Calculated properties

When Ag2Ni3Mn3FePt(AsO4)2(PO4)4 [P2, #3] is calculated with r2SCAN+U (remark: the magnetic order is undecided), the highest magnetic moment on any atom is 4.28 μB, the saturation magnetization is 0.00 T and the energy change from FM to the most stable non-FM ordering is -5 meV per magnetic atom. We ran DFT-r2SCAN on Fe8Co2Ga [C2/m, #12] and found that its highest magnetic moment on any atom is 2.84 μB, its saturation magnetization is 2.25 T, its abs((N_↑ − N_↓)/(N_↑ + N_↓)) at EF is 31 % and its energy change from FM to the most stable non-FM ordering is 85 meV per magnetic atom. We ran r2SCAN+U on V2SiO4 [Pmma, #51] and found that its highest magnetic moment on any atom is 2.18 μB, its saturation magnetization is 0.00 T and its energy change from FM to the most stable non-FM ordering is -295 meV per magnetic atom. We ran DFT-r2SCAN on Ca3GaO [Pm-3m, #221] and found that its highest magnetic moment on any atom is 0.22 μB, its saturation magnetization is 0.00 T, its abs((N_↑ − N_↓)/(N_↑ + N_↓)) at EF is 0.00 % and its energy change from FM to the most stable non-FM ordering is -12.4 meV per magnetic atom. When TlNi2O4 [Fd-3m, #227] is calculated with DFT-r2SCAN (remark: the magnetic order is undecided), the highest magnetic moment on any atom is 1.60 μB, the saturation magnetization is 0.00 T, the abs((N_↑ − N_↓)/(N_↑ + N_↓)) at EF is 0.00 % and the energy change from FM to the most stable non-FM ordering is -1 meV per magnetic atom. We ran DFT-r2SCAN on Co3Cu [Pm-3m, #221] and found that its highest magnetic moment on any atom is 1.98 μB, its saturation magnetization is 1.51 T, its abs((N_↑ − N_↓)/(N_↑ + N_↓)) at EF is 72 % and its energy change from FM to the most stable non-FM ordering is 164 meV per magnetic atom. We ran DFT-r2SCAN on ZrTiNb [P3m1, #156] and found that its highest magnetic moment on any atom is 0.81 μB, its saturation magnetization is 0.00 T, its abs((N_↑ − N_↓)/(N_↑ + N_↓)) at EF is 0.00 % and its energy change from FM to the most stable non-FM ordering is -15 meV per magnetic atom. We ran DFT-r2SCAN on SrLa3Mn4Sn4 [P4/nmm, #129] and found that its highest magnetic moment on any atom is 4.19 μB, its saturation magnetization is 0.00 T, its abs((N_↑ − N_↓)/(N_↑ + N_↓)) at EF is 0.00 % and its energy change from FM to the most stable non-FM ordering is -119 meV per magnetic atom. When AgVP2Se6 [P1, #1] is calculated with r2SCAN+rVV10, the highest magnetic moment on any atom is 1.84 μB and the saturation magnetization is 0.10 T. Experiment gives AgVP2Se6 (C2) a saturation moment per atom of 0.15 μB (isothermal magnetization). We ran DFT-r2SCAN on MnB4 [Pnnm] and found that its highest magnetic moment on any atom is 0.73 μB, its saturation magnetization is 0.00 T, its abs((N_↑ − N_↓)/(N_↑ + N_↓)) at EF is 0.00 % and its energy change from FM to the most stable non-FM ordering is -15 meV per magnetic atom. When Sr4TiTa3O12 [P4/mmm, #123] is calculated with DFT-r2SCAN, the highest magnetic moment on any atom is 0.50 μB, the saturation magnetization is 0.00 T, the abs((N_↑ − N_↓)/(N_↑ + N_↓)) at EF is 0.00 % and the energy change from FM to the most stable non-FM ordering is -20 meV per magnetic atom. When La4NdO3 [P6_3/mmc, #194] is calculated with DFT-r2SCAN (remark: 4f moments left out), the highest magnetic moment on any atom is 0.38 μB, the saturation magnetization is 0.05 T, the abs((N_↑ − N_↓)/(N_↑ + N_↓)) at EF is 5 % and the energy change from FM to the most stable non-FM ordering is 21 meV per magnetic atom. We ran DFT-r2SCAN on Cs2VSe3 [C2/m, #12] and found that its highest magnetic moment on any atom is 0.52 μB, its saturation magnetization is 0.00 T and its energy change from FM to the most stable non-FM ordering is -87 meV per magnetic atom. We ran DFT-r2SCAN on K2Co4AsTe3 [Amm2, #38] and found that its highest magnetic moment on any atom is 1.93 μB, its saturation magnetization is 0.00 T, its abs((N_↑ − N_↓)/(N_↑ + N_↓)) at EF is 0.00 % and its energy change from FM to the most stable non-FM ordering is -13 meV per magnetic atom. We ran DFT-r2SCAN on BeCr2S4 [Fd-3m, #227] and found that its highest magnetic moment on any atom is 2.66 μB, its saturation magnetization is 0.00 T and its energy change from FM to the most stable non-FM ordering is -27 meV per magnetic atom. When Cd3MnO4 [I4/mmm, #139] is calculated with r2SCAN+U, the highest magnetic moment on any atom is 4.26 μB, the saturation magnetization is 0.00 T and the energy change from FM to the most stable non-FM ordering is -18.7 meV per magnetic atom.